## (110)-oriented anatase-type tin dioxide surface (I4$_1$/amd), 4.3 Å film
HSE06@PBE results
conduction band minimum below the vacuum level: 4.91 eV
experiment: SnO2 (P42/mnm): electron affinity = 4.8 eV

## Li3PS4 (I-42m), (100) surface, 13.9 Å film
PBEsol results
conduction band minimum below the vacuum level: 3.63 eV

## (0001)-oriented β-silicon nitride surface, 4.4 Å film
LDA results
conduction band minimum below the vacuum level: 4.88 eV
experiment: Si3N4 (amorphous): electron affinity = 2 eV

## ScInAlN3 (P3m1), (11-20) surface, 9.4 Å film
HSE03 results
conduction band minimum below the vacuum level: 3.57 eV

## ordered Sb$_2$Se$_{0.5}$S$_{0.5}$Te$_2$ (Pm), isolated sheet, 1 layer
PBE+D3(BJ) results
remark: doubtful
conduction band minimum below the vacuum level: 4.25 eV

## (010)-oriented GeN$_4$Si$_2$ surface (P2$_1$/m), 4.4 Å film
PBEsol results
conduction band minimum below the vacuum level: 5.31 eV

## (11$\bar{2}$0)-oriented As$_2$In$_3$P surface (P3m1), 8.5 Å film
HSEsol results
conduction band minimum below the vacuum level: 3.84 eV

## (10$\bar{1}$0)-oriented hexagonal-diamond germanium surface, 10.4 Å film, hydrogen-capped
HSE06 results
conduction band minimum below the vacuum level: 3.33 eV

## GeH (germanium monohydride), neutral germanium vacancy (V$_\text{Ge}$) in a sheet, 36-atom cell
optB86b-vdW results
conduction band minimum below the vacuum level: 4.73 eV

## (010)-oriented CdMnTe$_3$Zn surface (Imm2), 6.6 Å film
PBEsol results
conduction band minimum below the vacuum level: 4.47 eV

## (10$\bar{1}$0)-oriented wurtzite magnesium telluride surface, 4.0 Å film
LAK results
conduction band minimum below the vacuum level: 2.64 eV

## α-GeSe (Pnma), sheet, 2 layers
LDA results
conduction band minimum below the vacuum level: 3.85 eV
experiment: GeSe (Pnma): electron affinity = 4.27 eV (ionisation energy less the band gap)

## GeSb2Se2Te2, neutral Ge vacancy in a sheet, 28-atom cell
LDA results
remark: doubtful
conduction band minimum below the vacuum level: 5.24 eV

## GeO$_3$Ti, isolated sheet
PBEsol results
conduction band minimum below the vacuum level: 3.98 eV

## ordered BiBr$_{0.5}$ICl$_{1.5}$, isolated sheet
PBEsol results
remark: doubtful
conduction band minimum below the vacuum level: 4.31 eV

## lonsdaleite (C) (P63/mmc), (0001) surface, 8.3 Å film, hydrogen-capped
r²SCAN+D3(BJ) results
conduction band minimum below the vacuum level: 0.48 eV